Simulation summary

* Rh2Co, (0001) film, about 13 Å thick ({111} on the underlying cubic axes), with Ir for the outermost Rh: LDA workfunction 5.89 eV
* PtNi4CuAl4 (space group Amm2), (010) surface plane, 7.6 Å slab: HSE06 calculated band gap 0.00 eV
* Co4Ni4Cu5Ru (space group Pm): SevenNet-0 (machine-learned potential) formation enthalpy 0.08 eV atom⁻¹
* TiMo3 (space group P21/m), (010) surface plane, 6.6 Å slab: PET-MAD-S 1.6 (machine-learned potential) γ_surf 2.88 J m⁻²
* ZnPbSe2 (space group P4/mmm): optB88-vdW (remark: doubtful) n(589 nm) 3.041
* Sc2Ru3Al (space group Cmmm), (010) surface plane, 13.1 Å slab: LDA DOS near E_F (about ±0.2 eV) 0.961 states/eV per atom
* SrPbSe2 (space group R-3m), (11-20) surface plane, 8.7 Å slab: HSE06 calculated band gap 2.52 eV
* Fe2Ge, film with its surfaces parallel to the (110) planes, t ≈ 11 Å, outermost Fe atoms replaced with Ru: LDA DOS near E_F (about ±0.2 eV) 0.950 states/eV per atom, spin polarization P close to the Fermi level -11.10 %, highest spin magnetic moment among all atomic sites 2.082 Bohr magnetons
* Zr8C4O (space group P-4m2), neutral vacancy on the carbon sublattice (site 1 of 3), 26-atom supercell: PBEsol DOS near E_F (about ±0.4 eV) 0.593 states/eV per atom
* n = 2 Ruddlesden–Popper Sr3Ti2O7: SevenNet-0 (machine-learned potential) volume per atom 13.3 Å³/atom [experiment: volume = 12.92 Å³/atom (diffraction)]
* MnZn2N3 (space group Cmc21): PBEsol (remark: not the ground state) volume per atom 11.0 Å³/atom
* Cs4Tl2Rh2BrCl11 (space group P4mm), far pair: DSH (remark: doubtful: the step to a band edge, which was taken from another method's bands, may not hold here) calculated largest energy gap near the Fermi level 5.011 eV, calculated E_LUMO − E_HOMO 5.011 eV
* La2Rh3Co2B4 (space group Fmmm), neutral vacancy on the lanthanum sublattice, 33-atom supercell: PBEsol DOS near E_F (about ±0.4 eV) 0.316 states/eV per atom
* ferroelectric LiTaO3 (space group R3c), aluminum on the lithium site, on 1 of 8 sublattice sites: optB88-vdW (remark: doubtful: the moment doesn't fit the electron count, so bands are partly filled on this k-mesh) M_tot per cell 0.597 Bohr magnetons, highest spin magnetic moment among all atomic sites 0.104 Bohr magnetons
* Zr2N2O (space group C2/m), (010) surface plane, 4.3 Å slab: HSE12s ionization energy 5.42 eV
* B4AlP3As2 (space group Imm2): r²SCAN volume per atom 14.1 Å³/atom
* Cd2HgSSe2 (space group I-4m2): PBEsol (remark: without LO-TO splitting) highest-frequency Γ mode without LO–TO splitting 252 1/cm
* TiNbMnRu (space group P4mm): LDA DOS near E_F (about ±0.2 eV) 0.328 states/eV per atom
* Bi2InSbTe6 (space group Imm2), (010) surface, 6.3 Å film: r²SCAN (remark: doubtful: it includes the strain energy of another functional's geometry) γ_surf 0.14 J m⁻²
* Cd5S4Se (space group R-3m), (11-20) surface plane, 7.7 Å slab: r2SCAN+D4 ionization energy 5.33 eV
* PbCdSnS3 (space group P3m1), (11-20) surface plane, 8.1 Å slab: r²SCAN ionization energy 4.87 eV
* Zr2PdSe6 (space group C2/m), (001) surface plane, 10.1 Å slab: WC workfunction 6.04 eV
* Ti2InGa (space group P4/mmm): r2SCAN+D3(BJ) formation enthalpy -0.42 eV atom⁻¹
* Mg2Sc6N (space group Fm-3m), neutral magnesium antisite on the scandium site, 36-atom supercell: r2SCAN+D3(BJ)-ATM DOS near E_F (about ±0.4 eV) 0.918 states/eV per atom